{"compound": "Mn₃FeAu₂C₂", "space_group": "No. 6", "method": "rev-vdW-DF2", "density of states within about 0.4 eV of the Fermi energy [states/eV per atom]": 0.632, "near-E_F spin polarization [%]": -35.07, "maximum site-projected spin moment [μ_B]": 2.606}
{"compound": "AlIn₃N₂PAs", "space_group": "No. 6", "method": "DFT-PBEsol", "density of states within about 0.4 eV of the Fermi energy [states/eV per atom]": 0.131, "highest Γ-point phonon frequency of the simulation cell [1/cm]": 492.6, "In₄N₂PAs–Al₄N₂PAs mixing energy (Pmm2 endmembers as reference) [meV per atom]": 18.89}
{"compound": "Mg2CoPtSb2", "space_group": "P-4m2", "method": "DFT (LDA)", "density of states within about 0.4 eV of the Fermi energy [states/eV per atom]": 0.640}
{"compound": "B1 hafnium(IV) carbide", "method": "WC", "density of states within about 0.4 eV of the Fermi energy [states/eV per atom]": 0.145}
{"compound": "MoW₅Co₂", "space_group": "No. 115", "method": "HSE12s", "density of states within about 0.4 eV of the Fermi energy [states/eV per atom]": 0.412, "near-E_F spin polarization [%]": -2.82, "maximum site-projected spin moment [μ_B]": 2.609}
{"compound": "CoPd₃Si₈", "space_group": "No. 65", "method": "r2SCAN+SOC", "density of states within about 0.4 eV of the Fermi energy [states/eV per atom]": 0.215}
{"compound": "La2AlGa", "space_group": "Pm", "method": "DFT (LDA)", "density of states within about 0.4 eV of the Fermi energy [states/eV per atom]": 1.081, "LaGa–LaAl mixing energy (Cmcm endmembers as reference) [meV per atom]": -7.606}
{"compound": "Cd3N2", "space_group": "C2/m", "system": "on the lattice of Ca3N2", "method": "optPBE-vdW", "density of states within about 0.4 eV of the Fermi energy [states/eV per atom]": 0.225}
{"compound": "VGeS₄", "space_group": "No. 109", "method": "hybrid DFT (HSE06)", "density of states within about 0.4 eV of the Fermi energy [states/eV per atom]": 0.317}
{"compound": "Fe₉Sn₂Si", "space_group": "No. 71", "method": "DFT (LDA)", "density of states within about 0.4 eV of the Fermi energy [states/eV per atom]": 1.030, "near-E_F spin polarization [%]": -11.96, "maximum site-projected spin moment [μ_B]": 2.504}
{"compound": "CoNi₃Ga₄Ge₄", "space_group": "No. 121", "system": "uniaxial strain ε = -2.4% along [110]", "method": "DFT (r2SCAN)", "density of states within about 0.4 eV of the Fermi energy [states/eV per atom]": 0.452, "E(ε) − E(0) [meV per atom]": 4.611, "tension-positive uniaxial stress [GPa]": -4.077}
{"compound": "Ca₂N₂H", "space_group": "No. 15", "method": "DFT-PBEsol", "density of states within about 0.4 eV of the Fermi energy [states/eV per atom]": 0.350, "highest Γ-point phonon frequency of the simulation cell [1/cm]": 1302}
{"compound": "Ti3Mo2Ge3C8", "space_group": "P3m1", "system": "on the lattice of Ti3Mo2Si3C8", "method": "DFT (r2SCAN)", "density of states within about 0.4 eV of the Fermi energy [states/eV per atom]": 0.288}
{"compound": "HfZrSn2Se8", "space_group": "P-1", "method": "revTPSS", "density of states within about 0.4 eV of the Fermi energy [states/eV per atom]": 0.271}
{"compound": "Nb2Co3Pd", "space_group": "C2", "method": "PBEsol+SOC", "density of states within about 0.4 eV of the Fermi energy [states/eV per atom]": 1.259, "maximum site-projected spin moment [μ_B]": 0.938, "maximum absolute site-resolved orbital moment m_orb [μ_B]": 0.072}
{"compound": "Zr₂CN", "space_group": "No. 99", "method": "SCAN", "density of states within about 0.4 eV of the Fermi energy [states/eV per atom]": 0.242}
{"compound": "V₆CN₅", "space_group": "No. 38", "method": "N12", "density of states within about 0.4 eV of the Fermi energy [states/eV per atom]": 0.212}
{"compound": "Ti₂Cr₂CN", "space_group": "No. 74", "method": "DFT-PBEsol", "density of states within about 0.4 eV of the Fermi energy [states/eV per atom]": 0.478, "VRH shear modulus G [GPa]": 166.4, "modulus of elasticity (Hill average) [GPa]": 413.1, "highest Γ-point phonon frequency of the simulation cell [1/cm]": 687.1, "TiCrN–TiCrC mixing energy (P4/nmm endmembers as reference) [meV per atom]": -8.313, "Poisson's ratio (Hill)": 0.241}
{"compound": "SrCaY₄Ag₄Au₂", "space_group": "No. 44", "method": "optB88-vdW", "density of states within about 0.4 eV of the Fermi energy [states/eV per atom]": 0.696}
{"compound": "Nb₆C₂ON₃", "space_group": "No. 8", "system": "under biaxial strain of +2.4% in the (001) plane", "method": "DFT-PBEsol", "density of states within about 0.4 eV of the Fermi energy [states/eV per atom]": 0.163, "E(ε) − E(0) [meV per atom]": 21.93, "average in-plane stress (tensile positive) [GPa]": 12.35}
{"compound": "Ta3PdZn2", "space_group": "P4/mmm", "method": "AM05", "density of states within about 0.4 eV of the Fermi energy [states/eV per atom]": 0.863}
{"compound": "BaAgO₂", "space_group": "No. 123", "method": "LDA (VWN)", "density of states within about 0.4 eV of the Fermi energy [states/eV per atom]": 0.263}
{"compound": "ScNbGe", "space_group": "No. 129", "method": "AM05", "density of states within about 0.4 eV of the Fermi energy [states/eV per atom]": 0.773}
{"compound": "Sc₆In₂CN", "space_group": "No. 225", "method": "DFT-PBEsol", "density of states within about 0.4 eV of the Fermi energy [states/eV per atom]": 0.357, "VRH shear modulus G [GPa]": 89.12, "modulus of elasticity (Hill average) [GPa]": 210.6, "highest Γ-point phonon frequency of the simulation cell [1/cm]": 528.5, "Sc₃InN–Sc₃InC mixing energy (Pm-3m endmembers as reference) [meV per atom]": -8.752, "Poisson's ratio (Hill)": 0.182}
{"compound": "Ca₂FeN₂", "space_group": "No. 12", "method": "r2SCAN+SOC", "remark": "not the ground state", "density of states within about 0.4 eV of the Fermi energy [states/eV per atom]": 0.218, "maximum site-projected spin moment [μ_B]": 1.742, "maximum absolute site-resolved orbital moment m_orb [μ_B]": 0.030}
{"compound": "AlB2-type MgB2", "space_group": "P6/mmm", "method": "r2SCAN+SOC", "density of states within about 0.4 eV of the Fermi energy [states/eV per atom]": 0.213, "orientationally averaged unscreened plasma frequency [eV]": 7.095, "bare in-plane plasma frequency ω_p,ab [eV]": 7.259, "bare c-axis plasma frequency ω_p,c [eV]": 6.754, "bulk resistivity × MFP, directional mean [10⁻¹⁶ Ω m²]": 9.313, "basal-plane ρλ [10⁻¹⁶ Ω m²]": 8.646, "experiment": "plasma energy 6.3 eV (roughly, along c, from the spectral weight below 1.7 eV, at room temperature, by ellipsometry and reflectivity, on a single crystal), plasma energy 6.3 eV (in the basal plane, 295 K, ellipsometry and reflectivity)"}
{"compound": "Hf₂CrN", "space_group": "No. 164", "method": "PBEsol+SOC", "density of states within about 0.4 eV of the Fermi energy [states/eV per atom]": 0.645, "maximum site-projected spin moment [μ_B]": 2.072, "maximum absolute site-resolved orbital moment m_orb [μ_B]": 0.042}
{"compound": "Ba₃CaIr₂Ag₂N₂", "space_group": "No. 69", "method": "LAK", "density of states within about 0.4 eV of the Fermi energy [states/eV per atom]": 0.372}
{"compound": "LaNiO₂", "space_group": "No. 123", "method": "hybrid DFT (HSE06)", "density of states within about 0.4 eV of the Fermi energy [states/eV per atom]": 0.062, "near-E_F spin polarization [%]": 55.24, "maximum site-projected spin moment [μ_B]": 1.023}
{"compound": "Sc3MnPb2", "space_group": "P-3m1", "method": "DFT (r2SCAN)", "density of states within about 0.4 eV of the Fermi energy [states/eV per atom]": 0.665, "near-E_F spin polarization [%]": -55.03, "VRH shear modulus G [GPa]": 21.27, "modulus of elasticity (Hill average) [GPa]": 57.88, "highest Γ-point phonon frequency of the simulation cell [1/cm]": 208.1, "maximum site-projected spin moment [μ_B]": 4.141}
{"compound": "Ti₈Ni₂AgPd", "space_group": "No. 139", "method": "r2SCAN+rVV10", "density of states within about 0.4 eV of the Fermi energy [states/eV per atom]": 0.720, "Ti₄NiPd–Ti₄NiAg mixing energy (P4/mmm endmembers as reference) [meV per atom]": 8.978}
{"compound": "Sc₂Pt₄ZnCd", "space_group": "No. 65", "method": "optB86b-vdW", "density of states within about 0.4 eV of the Fermi energy [states/eV per atom]": 0.345}